First-principles data

formula  symmetry  case  functional  remark  result  experimental value
AlB2-type B2Ti  -  Pb replacing Ti, 1 of 8 replaced  BLYP  doubtful: it includes the strain energy of another functional's geometry  energy of substitution 9.66 eV  -
tetragonal HfSiTa  P4/nmm  (100) face, t_film = 5.7 Å  HISS  -  calculated band-gap energy 0.00 eV  -
rhombohedral S2SeY4  R-3m  (11-20) face, t_film = 3.8 Å  r2SCAN meta-GGA  -  mean nearest-neighbour (NN) spacing 2.680 Å; film thickness measured between the outermost atomic centers 2.259 Å; smallest interatomic separation 2.635 Å  -
GaS  R-3m  Pb substituting for S, 1 in 14  DD-r2SCANH  -  calculated largest gap near EF 1.221 eV; calculated HOMO-LUMO energy gap ΔEHL 1.221 eV  GaS (3-layer polytype, R-3m): band gap 2.55 eV (film, room-temperature photoluminescence)
orthorhombic Al9MoNbTa  Fmm2  neutral interstitial H atom, cell size N_atoms = 36  r2SCAN meta-GGA  -  N(E) within ~0.4 eV of EF 0.297 states/eV per atom  -
trigonal Cr2MoN4Nb  P3m1  -  MACE-MPA-0 (machine-learned potential)  -  ΔHf -0.54 eV per atom  -
Ti3Pd4  R-3  neutral Ti vacancy, 28-atom cell  r2SCAN meta-GGA  -  N(E) within ~0.4 eV of EF 0.967 states/eV per atom  -
half-Heusler MgPdSb  -  -  HSE06 hybrid DFT  -  N(E) within ~0.2 eV of EF 0.354 states/eV per atom; average Fermi velocity 9.501 10⁵ m/s  -
B2 RuAl  Pm-3m  Re substituting for Ru, 1 in 16  r2SCAN meta-GGA  -  N(E) within ~0.4 eV of EF 0.691 states/eV per atom  -
orthorhombic ordered Mg0.4Zn0.6S  Imm2  (100) face, t_film = 3.9 Å  HSE06 hybrid DFT  -  calculated direct gap Eg,dir 4.245 eV  -
trigonal S8Ta2VW  P3m1  P replacing S (site 6 of 8), 1 of 24 replaced  r2SCAN+D3(BJ)  -  N(E) within ~0.4 eV of EF 0.365 states/eV per atom; spin polarization near the Fermi level -20.09 %; total magnetization of the cell 7.248 μB; maximum spin magnetic moment on a single atom 1.018 μB  -
tetragonal CuGa2Ta  P4/mmm  Ge replacing Ga, 1 of 16 replaced  r2SCAN meta-GGA  -  a-axis length 3.937 Å; c 3.768 Å; ⟨d⟩ from the doped site to its 12 NNs 2.755 Å; lattice volume change on a per-atom basis 0.314 %  -